crystal, space group, case, theory, result, experiment
Na2SiO3, No. 36, -, DFT (PBEsol), unit-cell parameter a 10.55 Å; length of lattice vector b 6.097 Å; c 4.819 Å; ρ 2.616 g/cm^3; nearest-neighbor distance averaged over all atoms 1.851 Å; minimum first-shell distance around O 1.612 Å, "a = 10.43, b = 6.02, c = 4.81 Å (diffraction, on the paper's own axes), density 2.614 g/cm³"
WTe2, -, "2D form, +1.6% in-plane uniaxial strain perpendicular to the shortest lattice vector, other dimensions fixed", Stillinger-Weber (force field), lowest zone-center optical phonon frequency (negative if imaginary) 111.2 cm⁻¹, -